Simulation summary

Crystal; Space group; System; experiment; Functional; Remark; Result
tetragonal Sr₂ZrTiO₆; I4/m; (001)-plane biaxial strain: +0.75%; -; PBE; -; computed band gap 2.56 eV
monoclinic ordered RuGe₀.₂₅Si₀.₇₅; P2₁; P = 10 GPa; -; HSE06; doubtful: the step to a band edge, which was taken from another method's bands, may not hold here; computed band gap 0.64 eV
cubic FeGa₄; Im3̄m; -; -; PBE; doubtful; cell volume per atom 17.3 Å3/atom
WCr2Si6; C222; +2% biaxial strain in the (001) plane, other dimensions held; -; PBE; -; computed band gap 0.17 eV
hexagonal Na3Sb; P63/mmc; -; volume 29.48 Å³/atom (diffraction); PBEsol; -; cell volume per atom 28.8 Å3/atom
monoclinic ordered In₀.₇₅Ga₀.₂₅N; Pm; (010)-plane biaxial strain: -1%; -; PBEsol; -; "unit-cell edge length a 8.087 angstrom; b-axis lattice constant 3.467 angstrom; cell parameter along the c axis 8.129 angstrom; theoretical density 6.868 g/cm3; mean nearest-neighbor separation 2.053 angstrom; smallest first-neighbour distance of nitrogen 1.929 angstrom"
orthorhombic InAlPAs; Pmm2; -; -; GW (G0W0 from PBE); -; computed band gap 1.72 eV
cubic MnFeCr₄S₈; F4̄3m; -2% axial strain in the [110] direction; -; PBEsol; not the ground state; "maximum atom-resolved spin moment 3.912 Bohr magnetons; elastic strain energy 1.887 meV atom⁻¹; tension-positive uniaxial stress -1.630 GPa"
W3Mo5; Cmm2; +2.4% uniaxial strain along [100]; -; PBEsol; -; "electronic DOS in a window of about ±0.2 eV centered on the Fermi energy 0.608 states/eV per atom; elastic strain energy 9.941 meV atom⁻¹; tension-positive uniaxial stress 8.879 GPa"
Hf4ZrC5; R-3m; -0.75% biaxial strain in the (0001) plane; -; PET-OMAD-S (machine-learned potential); -; "elastic strain energy 1.865 meV atom⁻¹; mean biaxial stress (tension positive) -3.298 GPa"
orthorhombic NbWMo₂Se₈; Pmm2; biaxially strained by +3% in the (010) plane, cell otherwise fixed; -; LDA; doubtful; electronic DOS in a window of about ±0.4 eV centered on the Fermi energy 0.270 states/eV per atom
orthorhombic InS; Pnnm; -; -; r2SCAN; -; maximum first-shell In–neighbour separation r_max 2.800 angstrom
monoclinic NaLiTiCoO₄; Cm; -; -; PBE; -; cell volume per atom 10.2 Å3/atom
monoclinic SnSiO₃; Cm; -; -; SevenNet-l3i5 (machine-learned potential); -; formation energy from the elements -1.95 eV atom⁻¹
orthorhombic ordered Sn₀.₅Si₀.₅O₂; Cmmm; (010)-plane biaxial strain: +1%; -; PBE; -; "elastic strain energy 3.903 meV atom⁻¹; mean biaxial stress (tension positive) 6.380 GPa"
orthorhombic ZrNiSi₂; Pmn2₁; (010)-plane biaxial strain: -1%; -; SCAN; -; electronic DOS in a window of about ±0.2 eV centered on the Fermi energy 0.264 states/eV per atom